Computed values

platinum telluride PtTe (space group #166) by optB88-vdW → longitudinal sound speed 2.91 km/s, shear-wave speed 1.51 km/s, Debye temp. 170 K
orthorhombic yttrium barium copper oxide by BEEF-vdW → longitudinal sound speed 5.29 km/s, shear-wave speed 2.91 km/s, Debye temp. 397 K; vs lab value: longitudinal speed of sound = 4.2 km/s (ceramic, 300 K), transverse speed of sound = 2.6 km/s (ceramic, 300 K), Debye temperature = 400 K (approximate value)
pyrite-type nickel diselenide (space group #205) by PBE+D3 (remark: D3 may have made this false) → longitudinal sound speed 4.82 km/s, shear-wave speed 2.55 km/s, Debye temp. 332 K; vs lab value: Debye temperature = 297 K (calorimetric, near 0 K, from T^3 law)
paraelectric cesium dihydrogen phosphate by BEEF-vdW → longitudinal sound speed 3.21 km/s, shear-wave speed 1.69 km/s, Debye temp. 217 K
chalcopyrite copper gallium diselenide by PBEsol → longitudinal sound speed 4.46 km/s, shear-wave speed 2.34 km/s, Debye temp. 278 K; vs lab value: Debye temperature = 275 K (chalcopyrite)
NiO (space group Fm-3m) by BEEF-vdW → longitudinal sound speed 6.55 km/s, shear-wave speed 3.42 km/s, Debye temp. 535 K; vs lab value: longitudinal speed of sound = 6.6 km/s (293 K), transverse speed of sound = 3.65 km/s (298 K), Debye temperature = 595 K (NaCl structure, calorimetric)
niobium (Nb) by PBEsol → longitudinal sound speed 5.01 km/s, shear-wave speed 1.78 km/s, Debye temp. 223 K; vs lab value: longitudinal speed of sound = 5.1 km/s (298 K), transverse speed of sound = 2100 m/s (bcc), Debye temperature = 275 K (bcc, 298 K)
La2O2(SO4) (space group C2/c) by MS2 → longitudinal sound speed 5.47 km/s, shear-wave speed 2.71 km/s, Debye temp. 377 K; vs lab value: Debye temperature = 360 K (powder, calorimetric, common value for Y, La and Eu compounds, +/-50 K, heat-pulse calorimetry)
europium zinc phosphide EuZn2P2 (space group #164) by PBEsol → longitudinal sound speed 4.73 km/s, shear-wave speed 2.72 km/s, Debye temp. 336 K
scheelite YLF by vdW-DF-cx → longitudinal sound speed 5.44 km/s, shear-wave speed 2.57 km/s, Debye temp. 371 K
neodymium nickel boride Nd3Ni13B2 (space group #191) by AM05 → longitudinal sound speed 5.54 km/s, shear-wave speed 2.99 km/s, Debye temp. 425 K; vs lab value: Debye temperature = 285.9 K (from data over 0.3-300 K)
Pt (space group Fm-3m) by r2SCAN+D4 → longitudinal sound speed 4.06 km/s, shear-wave speed 1.58 km/s, Debye temp. 215 K; vs lab value: longitudinal speed of sound = 3.96 km/s (298 K), transverse speed of sound = 1730 m/s (293 K), Debye temperature = 240 K (fcc)